Ta2AlC MAX phase in P63/mmc / BEEF-vdW / bulk modulus 197 GPa [observed: bulk modulus = 251 GPa (by compression in a diamond-anvil cell)]
monoclinic K3Ta2AsS11 in Cc / PBE0 / volume 26.3 Å³ per atom [observed: volume = 24.22 Å³/atom (100 K, diffraction)]
orthorhombic cesium metavanadate in Pbcm / r2SCAN+D3 / lattice constant a 5.384 Å / lattice constant b 12.188 Å / lattice constant c 5.769 Å [observed: a = 5.393, b = 12.249, c = 5.786 Å (diffraction, on the paper's own axes)]
β-silicon carbide / r2SCANh (remark: without LO-TO splitting) / highest zone-center phonon frequency 808 cm⁻¹ [observed: highest zone-centre phonon = 797.5 cm⁻¹ (3C (zinc blende), 292 K, FTIR reflectance)]
monoclinic phosphorus pentaselenide in P21/c / vdW-DF3-opt2 / lattice constant a 6.905 Å / lattice constant b 20.007 Å / lattice constant c 5.592 Å / cell angle β 113.28 degrees
monoclinic chromium(II) sulfide in C2/c / RPBE / formation energy -0.50 eV per atom [observed: formation enthalpy = -155.65 kJ/mol (monoclinic, 298 K)]
orthorhombic cesium tetrachloromercurate in Pnma / HSE06 / lattice constant a 9.957 Å / lattice constant b 7.745 Å / lattice constant c 14.046 Å [observed: a = 9.82, b = 7.607, c = 13.422 Å (orthorhombic, 300 K, powder XRD, on the paper's own axes)]
brucite (magnesium hydroxide) / r2SCAN0 (remark: the highest polar mode's) / TO phonon at Γ 3959 cm⁻¹
tetragonal Heusler Rh2FeSn / r2SCAN / lattice constant a 4.134 Å / lattice constant c 6.990 Å [observed: a = 4.15, c = 6.912 Å (tetragonally distorted Heusler, 293 K)]
delta-aluminum oxyhydroxide in Pmn21 / PBE / isotropic shear modulus 130 GPa / isotropic Young's modulus 302 GPa / isotropic Poisson's ratio 0.167 / elastic constant C11 393 GPa / elastic constant C12 67.0 GPa / elastic constant C13 97.0 GPa [observed: shear modulus = 145.2 GPa (single crystal, Brillouin scattering)]
rock-salt sodium bromide in Fm-3m / BLYP / longitudinal speed of sound 3.24 km/s / transverse speed of sound 1.86 km/s / Debye temperature 201 K [observed: longitudinal speed of sound = 3.33 km/s (rock salt, 300 K, Hill average of single-crystal elastic constants, ultrasonic pulse), transverse speed of sound = 1.912 km/s (rock salt, 300 K, Hill average of single-crystal elastic constants, ultrasonic pulse), Debye temperature = 224 K (calorimetric, from low-temperature T^3 dependence)]
hexagonal yttrium manganite in P63cm / revPBE / lattice constant a 6.199 Å / lattice constant c 11.556 Å [observed: a = 6.136, c = 11.387 Å (hexagonal, polycrystal, 298 K, X-ray diffraction)]
B1 lithium bromide / vdW-DF3-opt2 / formation energy -1.60 eV per atom [observed: formation enthalpy = -83.9 kcal/mol, or -1.82 eV/atom (NaCl type, 298 K)]
post-perovskite calcium iridate / r2SCAN+D4 (remark: in its own antiferromagnetic order) / net magnetic moment 0.00 μB per atom [observed: saturation moment per atom = 0.008 μB (polycrystal, 5 K, SQUID magnetometry)]
orthorhombic NaB15 in Imma / r2SCAN / theoretical band gap 0.00 eV
monoclinic KInS2 in C2/c / PBEsol / formation energy -0.96 eV per atom
cubic nickel oxide / revPBE / TO phonon at Γ 314 cm⁻¹ [observed: zone-centre TO phonon = 400 cm⁻¹ (298 K, green NiO, infrared)]
EuPO4 in P21/c / r2SCAN+D4 / formation energy -3.02 eV per atom [observed: formation enthalpy = -1870 kJ/mol (powder, 298 K, oxide melt solution calorimetry)]
clausthalite (lead selenide) / HSE06+D3 (remark: without LO-TO splitting) / highest zone-center phonon frequency 57 cm⁻¹ [observed: zone-centre TO phonon = 44 cm⁻¹ (NaCl type, 77 K)]
orthorhombic Ca10Ge16B6O51 in Pba2 / LDA / lattice constant a 14.920 Å / lattice constant b 26.035 Å / lattice constant c 4.676 Å
tetragonal URu2Si2 in I4/mmm / LDA / lattice constant a 4.072 Å / lattice constant c 9.406 Å [observed: a = 4.127 Å]
orthorhombic zirconium triiodide in Pmmn / RPBE (remark: it relaxed far from the starting structure) / lattice constant a 6.781 Å / lattice constant b 15.777 Å / lattice constant c 9.139 Å [observed: a = 6.679, b = 12.594, c = 7.292 Å (293 K, diffraction, on the paper's own axes)]
HoMnO3 in P63cm / HSE06+D3 / bulk modulus 182 GPa
orthorhombic BaSn2S5 in Pccn / PBEsol / theoretical least direct gap 1.59 eV
Heusler Pd2TiSn / HSE06 / net magnetic moment 0.06 μB per atom
β-NaFeO2-type lithium thiogallate / rVV10 / formation energy -1.08 eV per atom
beta-ruthenium tetraphosphide, at the r2SCAN geometry / G₀W₀@PBE / theoretical least direct gap 1.70 eV [observed: band gap = 0.64 eV (h, triclinic, powder, 400 to 550 K, thermal gap, twice the resistivity activation energy, resistivity vs temperature)]
BaHo2CuO5 in Pnma / PBE+D3 / lattice constant a 12.108 Å / lattice constant b 5.639 Å / lattice constant c 7.119 Å [observed: a = 12.182, b = 5.663, c = 7.134 Å (diffraction, on the paper's own axes)]
monoclinic niobium pentafluoride in C2/m / r2SCAN / cohesive energy 5.14 eV per atom
full-Heusler Ru2TiSn / PET-OMATPES (a learned potential that was trained on r2SCAN), at its own relaxed structure and not DFT's / formation energy -0.65 eV per atom
orthorhombic barium zinc fluoride in Cmc21 / PBE0 / formation energy -3.30 eV per atom
monazite neodymium phosphate / BLYP / isotropic shear modulus 50.7 GPa / isotropic Young's modulus 131 GPa / isotropic Poisson's ratio 0.292 / elastic constant C11 219 GPa / elastic constant C12 66.7 GPa / elastic constant C13 73.0 GPa [observed: shear modulus = 63 GPa (polycrystal), Young's modulus = 157 GPa (monazite)]